scandium zinc gallium selenide ScZn3GaSe6 (R3m)
functional: PBE0
calculated E_g: 0.89 eV

hafnium tin selenide HfSnSe4 (P-3m1), periodic 2/2 multilayer
functional: HSE06+D3(BJ)
calculated E_g: 1.17 eV

PbMg4SeTe4 (I4/mmm), P = 4 GPa
functional: r2SCAN
calculated E_g: 0.78 eV

graphite (C) (P6_3/mmc), strained +2.4% in shear between [11-20] and [0001]
functional: BEEF-vdW
remark: doubtful: it relaxed to a cell whose proportions differ from the given one's by over 8%
calculated E_g: 0.00 eV
experiment: unstrained C (graphite, P63/mmc): band gap 0.0 eV (0 K)

L12 TaRh3
functional: HISS+SOC
calculated E_g: 0.00 eV

Hg2Cd3S2Te3 (Imm2)
functional: HSE06
calculated E_g: 0.61 eV

In3AlP3Sb (R3m)
functional: HISS
calculated E_g: 1.27 eV

intermetallic VFe (Pm-3m)
functional: SCAN
remark: doubtful
calculated E_g: 0.00 eV

LiPbSeI (R3m)
functional: PBEsol
calculated E_g: 1.42 eV

vanadium rhenium tungsten phosphide V3Re2WP6 (P-31m)
functional: PBEsol
calculated E_g: 0.00 eV

vanadium palladium silicide V2PdSi2 (Immm)
functional: HSE06
calculated E_g: 0.00 eV

sodium lanthanum silver telluride NaLa2AgTe4 (P2/m)
functional: GW (G0W0 from PBE)
calculated E_g: 1.77 eV

AgCu3Al4 (Cmmm)
functional: HSE12s+SOC
calculated E_g: 0.00 eV

CaLaAsS (R3m)
functional: LDA
calculated E_g: 0.46 eV

lutetium lead iodide Lu2PbI2 (R-3m), biaxially strained by -1.5% in the (0001) plane
functional: HSE06+D3(BJ)
calculated E_g: 0.15 eV

Ba3B2Ti3O12 (P-62m)
functional: HISS
calculated E_g: 4.46 eV

A15 Mo3Sn (Pm-3n), -0.8% biaxial strain in the (110) plane
functional: r2SCAN+SOC
calculated E_g: 0.00 eV

intermetallic Ti3Li (P4/mmm)
functional: WC
calculated E_g: 0.00 eV

intermetallic TiIrCoAl (F-43m)
functional: MN12-SX
calculated E_g: 0.00 eV

hafnium tin platinum selenide HfSnPt2Se8 (P2/m)
functional: N12-SX
calculated E_g: 0.98 eV

intermetallic CaLaZnIn (Imm2)
functional: HSE06
calculated E_g: 0.00 eV

zinc selenide ZnSe, +3% [001] uniaxial strain
functional: evGW0@PBEsol
calculated E_g: 2.42 eV
experiment: unstrained ZnSe (F-43m): band gap 2.6 eV (0 K)

AlBAs2 (P-4m2), biaxially strained by -0.5% in the (001) plane
functional: HSE06
calculated E_g: 1.32 eV

cesium lutetium fluoride CsLu2F7 (Cmmm)
functional: r2SCAN
calculated E_g: 6.90 eV

lead mercury tin sulfide Pb2HgSnS4 (Pmm2)
functional: HISS
calculated E_g: 0.00 eV

cesium copper selenide CsCuSe (Cmcm), +2.4% [100] uniaxial strain, lateral dimensions fixed
functional: LDA
calculated E_g: 1.57 eV

Zn5SSe4 (I4/mmm)
functional: HSE06
calculated E_g: 0.00 eV
experiment: ZnS0.2Se0.8 (P63mc): band gap 2.84 eV (nanostructure, UV-vis absorption edge)

intermetallic VIr3 (P6_3/mmc)
functional: HSE06
calculated E_g: 0.00 eV

CaAu5 (F-43m), on the lattice of SrAu5
functional: r2SCAN+rVV10
calculated E_g: 0.00 eV
experiment: unstrained CaAu5 (AuBe5 type, F-43m): band gap 0 eV (a metal, no gap)

intermetallic Nb4Ni (Fmmm), P = 12 GPa
functional: PBEsol
calculated E_g: 0.00 eV

1T-ZrS2
functional: rev-vdW-DF2
calculated E_g: 0.74 eV
experiment: band gap 1.68 eV (n-type)

intermetallic Ca2RhCuGa (Imm2), P = 0.5 GPa
functional: HISS
calculated E_g: 0.00 eV